DFT results

Q: What does GGA-PBEsol give for SrGeV2O8 in C2/m?
A: The volume is 13.7 Å³/atom.

Task: estimate the r²SCAN+rVV10 result for monoclinic zinc molybdenum oxide in C2/c.
Answer: volume 11.7 Å³/atom
Measurements on ZnMoO4 (P-1) find a volume of 14.27 Å³/atom (diffraction).